At the r2SCAN level, trigonal Mg3Zn2CdS3Se3 in P31m, No. 157 shows a V/N of 24 Å³/atom.
According to MACE-MPA-0 (machine-learned potential), orthorhombic MgSiN2 in Pna21, No. 33 has a V/N of 11 Å³/atom.
According to PBE+D3(BJ), hexagonal YbC6 in P63/mmc, No. 194 has an average DOS within approximately ±0.4 eV of the Fermi level of 0.199 states/eV per atom.
According to r²SCAN+D4, cristobalite-like BPO4 (+0.5% [100] uniaxial strain) (remark: doubtful) has an orientationally averaged effective hole mass (harmonic average) of 3.630 m_0.
At the PET-OMat-S (machine-learned potential) level, monoclinic PtPdSi2 in Cc, No. 9 shows a polycrystalline shear modulus in the Voigt-Reuss-Hill approximation of 62.08 GPa, an isotropic Young's modulus in the Voigt–Reuss–Hill (VRH) scheme of 164.8 GPa, a Γ-point frequency of the computational cell's topmost phonon branch of 392.4 1/cm and an energy per atom referenced to the P21/m atomic arrangement of 1.970 meV atom⁻¹.
According to PET-MAD-S 1.6 (machine-learned potential), orthorhombic Ta3VO10 in Amm2, No. 38 (ε_biax = +0.75% in the (100) plane) has a strain energy per atom of 1.328 meV atom⁻¹ and an average in-plane stress (σ_xx + σ_yy)/2 (tensile > 0) of 1.726 GPa.
According to PBE, monoclinic NiPdGeSi in Pm, No. 6 (fixed PtPdGeSi cell) has an average DOS within approximately ±0.2 eV of the Fermi level of 0.338 states/eV per atom.
According to PET-OMat-S (machine-learned potential), rhombohedral Ni3SeO6 in R3, No. 146 (remark: not the ground state; without LO-TO splitting) has an ω_max(Γ) of 626 1/cm.
At the PBE level, orthorhombic SnSi3C2Ge2 in Pmm2, No. 25 shows an average DOS within approximately ±0.2 eV of the Fermi level of 0.219 states/eV per atom.
According to HSE06, an isolated sheet of Bi2S3 (under an in-plane biaxial strain of -2%) has an E_vac − E_VBM of 6.3 eV.
In experiments on GaP (P63mc), the band gap is 2.19 eV (nanostructure, film, 10 K, photoluminescence excitation). According to PBEsol, wurtzite GaP in P63mc (-2% biaxial strain in the (10-10) plane) has a theoretical minimum direct energy gap of 1.074 eV.
At the PBEsol level, AgCu7O4 in C2/m (+3% biaxial strain in the (001) plane) shows a theoretical minimum direct energy gap of 0.475 eV.